Al2Ga2SbAs3 (space group Pmm2), biaxially strained by +1.5% in the (001) plane; DD-RSH-CAM; calculated band gap: 1.23 eV
gamma-nitrogen (N), under 3 GPa; rVV10; calculated band gap: 5.72 eV; vs measured: N2 (Pa-3): optical gap 8.5 eV (film, 6 K, VUV absorption)
Na4BeAs2 (space group R-3m); DD-PBE0+SOC; calculated band gap: 1.54 eV
Na2MgHgF6 (space group R3), +0.5% strain applied along the [1-100] axis; GW (G0W0@PBE); calculated band gap: 6.03 eV
BaCa2SeO6 (space group R-3), biaxially strained by -1% in the (0001) plane; DFT (LDA); calculated band gap: 2.61 eV
Pb3S2Se (space group C2/c); DFT (LDA) (remark: doubtful: the gap is so narrow that the bands may be crossed or inverted); calculated band gap: 0.03 eV
AgC2N3 (silver dicyanamide) (space group Pnma), -1% strain applied along the [001] axis; B1WC; calculated band gap: 4.87 eV
AgTi4SnC2 (space group P-6m2), on the lattice of MgTi4SnC2; mBEEF; calculated band gap: 0.00 eV
PdNi2Al (space group P4/mmm), -1% strain applied along the [001] axis; PBEsol+DMFT; calculated band gap: 0.00 eV
BaLuO6Br (space group P312), at 9 GPa; HSE03; calculated band gap: 2.82 eV
Zr3S3SeTe2 (space group Cm), biaxially strained by -1.5% in the (001) plane; HSE06+D3(BJ); calculated band gap: 0.82 eV
CsYS2 (space group P6_3/mmc); TASK; calculated band gap: 3.66 eV
Au2S (gold(I) sulfide) (space group Pn-3m), +1.6% strain applied along the [111] axis; hybrid DFT (HSE06); calculated band gap: 3.00 eV
V3Nb3Pt2 (space group R32), in the Ta3Nb3Pt2 lattice; hybrid DFT (HSE06); calculated band gap: 0.00 eV
Mg2Si2PSbAs2 (space group C2), biaxially strained by -3% in the (001) plane; PBEsol+D3(BJ); calculated band gap: 0.74 eV
AuInTe2 (space group I-42m); PBEsol+SOC; calculated band gap: 0.97 eV